## VPbS$_{3}$ in Cmc2$_{1}$
HSE06 results
maximum atom-resolved spin moment: 1.086 Bohr magnetons

## MoTiSi$_{6}$C$_{8}$ in R3m
PBEsol results
electronic DOS in a window of about ±0.4 eV centered on the Fermi energy: 0.151 states/eV per atom

## AgNpCsS$_{3}$ in Cmcm, (001) biaxial strain, ε$_{∥}$ = +3.6%, ε$_{⊥}$ = 0
vdW-DF2 results
electronic DOS in a window of about ±0.4 eV centered on the Fermi energy: 0.587 states/eV per atom
spin polarization around the Fermi energy: 99.99 %
maximum atom-resolved spin moment: 3.217 Bohr magnetons

## Ru$_{2}$CeSb$_{2}$ in I4/mmm
HSE06 results
magnetic moment: 0.19 μB/atom

## AgCaAs in P$\bar{6}$m2
SCAN results
remark: doubtful: it includes the strain energy of another functional's geometry
enthalpy of formation: -0.82 eV per atom

## Ag5Al2 in I4/mmm, at 7.5 GPa
r2SCAN results
remark: doubtful: the k-mesh, or the interpolation on it, may be too coarse
unit-cell parameter a: 3.126 Å
unit cell dimension c: 22.30 Å

## Bi3SbSe2Te4 in Pm, -2% biaxial strain in the (010) plane
r²SCAN50 results
calculated direct gap E$_{g}$,dir: 1.942 eV

## KScIn2Br6 in R3, R3 order with 70% unlike pairs
HSE06 results
enthalpy of formation: -1.49 eV per atom

## Zr$_{6}$Ag$_{7}$F$_{31}$ in R$\bar{3}$, uniaxial strain ε = -0.5% along [11$\bar{2}$0]
GW (G0W0 from r²SCAN) results
calculated E$_{g}$: 5.81 eV

## PdPtCo$_{2}$ in P4/mmm, uniaxial strain ε = +0.5% along [001]
HSE06 results
calculated E$_{g}$: 0.00 eV

## Ru$_{3}$Ti$_{2}$Zr$_{2}$N$_{7}$ in R3m, (0001) biaxial strain, ε$_{∥}$ = -1.5%, ε$_{⊥}$ = 0
PET-MAD-S 1.6 (machine-learned potential) results
E(ε) − E(0): 9.548 meV per atom
average in-plane stress (σ$_{xx}$ + σ$_{yy}$)/2 (tensile > 0): -10.36 GPa

## VCu$_{3}$S$_{3}$Te in R3m
PBEsol results
elastic stiffness coefficient c$_{13}$: 33.67 GPa
elastic stiffness coefficient c$_{33}$: 77.03 GPa
elastic stiffness coefficient c$_{44}$: 33.05 GPa
Hill-averaged Poisson ratio: 0.256
polycrystalline longitudinal sound velocity: 4.165 km/s
polycrystalline transverse sound velocity: 2.384 km/s

## rhombohedral Sb2Te3 in R-3m, +3.38% shear strain between [1-100] and [0001]
rev-vdW-DF2 results
E(ε) − E(0): 3.095 meV per atom
τ$_{shear}$: 0.839 GPa

## ordered RbSr$_{0.5}$Ca$_{0.5}$As$_{0.5}$P$_{0.5}$ in Pm
PBEsol results
effective mass of electrons: 0.24 m0

## SnTiBa$_{2}$S$_{6}$ in P4mm, (001) biaxial strain, ε$_{∥}$ = -2.4%, ε$_{⊥}$ = 0
PBEsol results
electronic DOS in a window of about ±0.2 eV centered on the Fermi energy: 0.236 states/eV per atom

## AlB2-type ZrB$_{2}$ in P6/mmm, uniaxial strain ε = -3% along [1$\bar{1}$00]
LDA results
calculated E$_{g}$: 0.00 eV

## Ga$_{4}$In$_{3}$Sb$_{6}$As in Cm
HSE06 results
calculated E$_{g}$: 0.24 eV

## AlPt$_{12}$Fe$_{3}$ in P4/mmm
PBEsol results
remark: not the ground state
magnetic moment: 0.81 μB/atom

## CuSc$_{3}$O in Cmcm
r2SCAN results
volume per atom: 16.2 Å^3/atom

## Na$_{6}$BaP in R$\bar{3}$m
r2SCAN results
volumetric mass density: 1.534 g/cm³
⟨d$_{NN}$⟩: 3.158 Å
unit-cell parameter a: 4.929 Å
unit cell dimension c: 47.27 Å
⟨d$_{NN}$⟩ (P site, 8-fold coordination): 2.837 Å

## hexagonal La$_{2}$O$_{3}$, uniaxially strained by +2% along [11$\bar{2}$0], zero transverse strain
PBEsol results
effective mass of electrons: 1.26 m0

## ordered Hf$_{0.75}$Zr$_{0.25}$SSe in P$\bar{3}$m1
r²SCAN+D3(BJ) results
volume per atom: 23.7 Å^3/atom

## C$_{32}$H$_{34}$N$_{2}$O$_{2}$S$_{2}$ in P$\bar{1}$, pressure: 4.5 GPa
r²SCAN+D3(BJ) results
volume per atom: 7.4 Å^3/atom
measured: C32H34N2O2S2 (P-1) at ambient pressure: volume 9.44 Å³/atom (173 K, diffraction)

## Nb$_{2}$WV$_{2}$ in R$\bar{3}$m
PBEsol results
volume per atom: 15.3 Å^3/atom